DFT results

formula & symmetry & system & theory & remark & result & observed \\
\hline
L12 FeNi$_{3}$ & - & - & DFT-PBEsol & - & elastic constant C12 178.7 GPa; elastic constant C44 149.1 GPa; largest spin moment on one atom 2.833 μB & C12 = 148 GPa (298 K), C44 = 124 GPa (298 K), ordered moment = 2.97 μB (for Fe, neutron diffraction) \\
β-tin Ge & - & - & GFN1-xTB (tight binding) & - & volume 19.2 Å³/atom & Ge (Fd-3m): volume = 22.64 Å³/atom (298 K, diffraction) \\
W2Mo2Se3Te5 & P3m1 & +0.8% biaxial strain in the (0001) plane & HSE06@PBE & doubtful: the step to a band edge, which was taken from another method's bands, may not hold here & calculated band gap 0.70 eV & - \\
Ga$_{2}$Al$_{2}$N$_{3}$As & P3m1 & uniaxial [11$\bar{2}$0] strain of +2% & DFT-PBE & - & lattice constant a 3.328 Å; lattice constant c 11.33 Å; density 4.688 g/cm³; mean distance to the nearest neighbour 2.013 Å; shortest distance from Ga to its first shell of neighbours 1.987 Å; longest distance from Ga to its first shell of neighbours 2.025 Å & - \\
W$_{3}$MoO$_{12}$ & P4mm & +2% biaxial (001) strain at constant perpendicular cell length & DFT-PBEsol & - & mean in-plane stress, positive in tension 10.03 GPa & - \\
Ag$_{2}$SrSnS$_{4}$ & C2/m & - & DFT-r2SCAN & - & mean distance from the Sr site to its 6 nearest neighbours 2.941 Å & - \\
CaCNBi & R3m & - & RPBE+SOC & doubtful: it relaxed to a cell whose proportions differ from the given one's by over 8% & calculated smallest direct gap 1.262 eV & - \\
Pb$_{2}$GeSn & R3m & - & DFT-PBE & - & density of states within about 0.2 eV of the Fermi level 0.275 states/eV per atom; shear modulus (Hill average) 12.32 GPa; Young's modulus (Hill average) 32.82 GPa; elastic constant C11 48.28 GPa; elastic constant C12 24.95 GPa; elastic constant C13 22.75 GPa & - \\
GeCu$_{2}$O$_{4}$ & I$\bar{4}$2m & - & DFT-PBE & - & density of states within about 0.2 eV of the Fermi level 0.467 states/eV per atom & - \\
Ti$_{2}$S$_{3}$Se & - & ultrathin sheet, uniaxial strain of +2% parallel to the shortest primitive vector, no Poisson relaxation & revPBE & - & electron affinity 5.72 eV & - \\
marcasite-type RuAs2 & Pnnm & +3% biaxial strain in the (001) plane, other dimensions held & SevenNet-l3i5+D3(BJ) (machine-learned potential) & without LO-TO splitting & highest zone-center phonon frequency 268 cm-1 & - \\
Mg$_{2}$TiGeO$_{6}$ & R3 & - & rigid-ion Morse (force field) & - & lowest optical phonon at the zone centre (negative if imaginary) 208.4 cm⁻¹ & - \\
InGaZnO$_{4}$ & R3m & - & PBE+D3 & doubtful & hole mass (harmonic mean over directions) 1.022 m_e & - \\
AlCd$_{2}$InO$_{5}$ & P6$_{3}$/mmc & - & SevenNet-0 (machine-learned potential) & without LO-TO splitting & highest zone-center phonon frequency 646 cm-1 & - \\
CoPt$_{2}$Si$_{6}$ & Immm & - & SCAN & - & density of states within about 0.2 eV of the Fermi level 0.150 states/eV per atom & - \\
BiTiO$_{3}$ & R3m & - & AM05 & doubtful: it includes the strain energy of another functional's geometry & formation energy -2.07 eV/atom & - \\
Y$_{3}$C$_{2}$Br & P$\bar{3}$m1 & under biaxial strain of +1.5% in the (0001) plane & DFT (LDA) & - & volume 18.9 Å³/atom & - \\
Zr$_{2}$CSn MAX phase & - & - & DFT-PBE & - & density of states within about 0.2 eV of the Fermi level 0.404 states/eV per atom & - \\
K$_{2}$Sn$_{2}$Se$_{5}$ & C2/c & under biaxial strain of -1% in the (010) plane & PBE0@PBE & - & calculated smallest direct gap 2.524 eV & - \\
Ta$_{2}$NbN$_{3}$ & Imm2 & uniaxial [010] strain of -2.25% & DFT-PBEsol & - & density of states within about 0.4 eV of the Fermi level 0.096 states/eV per atom; energy relative to the unstrained cell 14.02 meV/atom; uniaxial stress, positive in tension -18.70 GPa & - \\
V$_{2}$WMoS$_{8}$ & P$\bar{6}$m2 & - & r²SCAN+rVV10 & doubtful: it includes the strain energy of another functional's geometry & formation energy -1.06 eV/atom & - \\
InAl$_{7}$N$_{8}$ & P3m1 & using the GaAl$_{7}$N$_{8}$ cell parameters & DFT-PBEsol & - & mean electron effective mass 0.55 m_e & - \\
YTaO$_{4}$ & P$\bar{4}$m2 & under 2.5 GPa pressure & DFT-PBEsol & - & volume 11.1 Å³/atom & YTaO4 (P2/c) at ambient pressure: volume = 12.22 Å³/atom (diffraction) \\
MgAg2SiS4 & I-42m & - & MACE-MPA-0 (machine-learned potential) & - & energy relative to the I-4 order 20.34 meV/atom & - \\